First-principles data

Formula & Symmetry & System & Theory & Remark & Result & experimental value \\
\hline
Sn4STe3 & Pm & - & GGA-PBEsol & - & density 6.258 g/cm³; mean distance to the nearest neighbour 2.938 Å; lattice constant a 7.548 Å; lattice constant b 4.352 Å; lattice constant c 7.627 Å; β of the conventional cell 109.6 ° & - \\
ordered Mg₀.₅Zn₀.₅O & P4̄m2 & at 15 gigapascals & GGA-PBEsol & - & density 4.986 g/cm³; mean distance to the nearest neighbour 1.930 Å; shortest distance from O to its first shell of neighbours 1.927 Å; longest distance from O to its first shell of neighbours 1.938 Å; change in volume -14.49 % & - \\
quartz-type GeO₂ & - & - & LDA & - & density 4.476 g/cm³; lattice constant a 4.889 Å; lattice constant c 5.626 Å; shortest distance from Ge to another atom 1.741 Å & density = 4.28 g/cm³ (hexagonal quartz-like), a = 4.99, c = 5.65 Å (α, quartz type (C8)) \\
YAlPAs & R3m & - & GGA-PBEsol & - & density 3.479 g/cm³; mean distance to the nearest neighbour 2.477 Å; lattice constant a 4.144 Å; lattice constant c 21.36 Å; mean distance from the Y site to its 4 nearest neighbours 2.686 Å & - \\
LiPb₂O₆I & Fm3̄m & - & GGA-PBE & - & density 8.091 g/cm³; mean distance to the nearest neighbour 2.121 Å; lattice constant a 8.087 Å; mean distance from the Li site to its 6 nearest neighbours 2.135 Å & - \\
NaZnHF₂ & Pmmm & - & GGA-PBEsol & - & density 3.848 g/cm³; mean distance to the nearest neighbour 2.020 Å; lattice constant a 2.969 Å; lattice constant b 3.229 Å; lattice constant c 5.733 Å; mean distance from the F site to its 2 nearest neighbours 2.162 Å & - \\
TiZr₂WSi₄ & Pmm2 & - & GGA-PBEsol & - & density 6.741 g/cm³; mean distance to the nearest neighbour 2.583 Å; lattice constant a 3.624 Å; lattice constant b 7.388 Å; lattice constant c 4.844 Å; mean distance from the W site to its 10 nearest neighbours 2.747 Å & - \\
HfNbSe4 & P2/m & - & PBE+D3(BJ) & - & density 7.319 g/cm³; mean distance to the nearest neighbour 2.617 Å; lattice constant a 6.063 Å; lattice constant b 3.555 Å; lattice constant c 6.182 Å; β of the conventional cell 90.06 ° & - \\
BaSrSnZrO₆ & F4̄3m & - & GGA-PBEsol & - & density 6.261 g/cm³; mean distance to the nearest neighbour 2.231 Å; lattice constant a 8.258 Å; mean distance from the Sn site to its 6 nearest neighbours 2.057 Å & - \\
Pb3SnO & Pm-3m & - & GGA-PBEsol & - & density 10.06 g/cm³; mean distance to the nearest neighbour 2.706 Å; lattice constant a 4.998 Å; mean distance from the Pb site to its 2 nearest neighbours 2.499 Å & - \\
InZn₃ & Pmm2 & - & GGA-PBE & - & density 6.797 g/cm³; mean distance to the nearest neighbour 2.765 Å; lattice constant a 3.040 Å; lattice constant b 4.248 Å; lattice constant c 5.883 Å; mean distance from the In site to its 12 nearest neighbours 3.105 Å & - \\
PbSi₇ & Pm & - & r²SCAN & - & density 3.790 g/cm³; mean distance to the nearest neighbour 2.385 Å; lattice constant a 6.544 Å; lattice constant b 3.938 Å; lattice constant c 6.866 Å; β of the conventional cell 90.05 ° & - \\
Ge₂Sb₂S₅ & Cm & - & GGA-PBE & - & density 4.055 g/cm³; mean distance to the nearest neighbour 2.491 Å; lattice constant a 12.68 Å; lattice constant b 5.505 Å; lattice constant c 8.952 Å; β of the conventional cell 134.0 ° & - \\
geikielite (MgTiO₃) & R3̄ & - & GGA-PBEsol & - & density 3.912 g/cm³; mean distance to the nearest neighbour 1.901 Å; lattice constant a 5.050 Å; lattice constant c 13.85 Å; mean distance from the Ti site to its 6 nearest neighbours 1.980 Å & density = 3.85 g/cm³ (hexagonal, 298 K), a = 5.054, c = 13.898 Å (ilmenite, ceramic, hexagonal setting, X-ray diffraction) \\
Ta2Sb & P63/mmc & - & GGA-PBE & - & density 13.89 g/cm³; mean distance to the nearest neighbour 2.813 Å; lattice constant a 4.849 Å; lattice constant c 5.680 Å; mean distance from the Sb site to its 11 nearest neighbours 2.992 Å & - \\
SrAl₃Ga & Cmme & - & GGA-PBE & - & density 3.545 g/cm³; mean distance to the nearest neighbour 2.803 Å; lattice constant a 6.335 Å; lattice constant b 11.10 Å; lattice constant c 6.351 Å & - \\
AuMn & Pm3̄m & - & GGA-PBEsol & not the ground state & density 13.32 g/cm³; mean distance to the nearest neighbour 2.732 Å; lattice constant a 3.155 Å; mean distance from the Au site to its 8 nearest neighbours 2.732 Å & a = 3.255 Å (β, CsCl type) \\
NbMoRh₆ & P6̄m2 & - & r²SCAN & - & density 11.74 g/cm³; mean distance to the nearest neighbour 2.697 Å; lattice constant a 5.488 Å; lattice constant c 4.373 Å; mean distance from the Rh site to its 12 nearest neighbours 2.721 Å & - \\
AlBP2 & P-6m2 & - & rVV10 & - & density 1.893 g/cm³; mean distance to the nearest neighbour 2.113 Å; lattice constant a 3.660 Å; lattice constant c 7.541 Å; mean distance from the P site to its 3 nearest neighbours 2.113 Å & - \\
SrZr₃O₆ & P4/mmm & - & GGA-PBEsol & - & density 5.543 g/cm³; mean distance to the nearest neighbour 2.200 Å; lattice constant a 4.092 Å; lattice constant c 8.181 Å; mean distance from the Zr site to its first shell of neighbours 2.442 Å & - \\
Y₃AlO₆ & R3̄ & - & r²SCAN & - & density 4.986 g/cm³; mean distance to the nearest neighbour 2.087 Å; lattice constant a 5.505 Å; lattice constant c 29.67 Å; mean distance from the Y site to its 6 nearest neighbours 2.272 Å & - \\
ordered FeTa₂S₂.₅Se₂.₅ & Cm & ferromagnetic (001) planes stacked antiferromagnetically & PBE+D3(BJ) & - & density 7.268 g/cm³; mean distance to the nearest neighbour 2.386 Å & - \\
ZrSiO & P4/nmm & - & GGA-PBEsol & - & density 5.754 g/cm³; mean distance to the nearest neighbour 2.231 Å; lattice constant a 3.280 Å; lattice constant c 7.261 Å; mean distance from the O site to its 9 nearest neighbours 2.561 Å & - \\
Ca₂TiMnO₆ & Fm3̄m & - & GGA-PBEsol & not the ground state & density 4.312 g/cm³; mean distance to the nearest neighbour 2.025 Å; lattice constant a 7.546 Å; mean distance from the Ca site to its 12 nearest neighbours 2.668 Å & - \\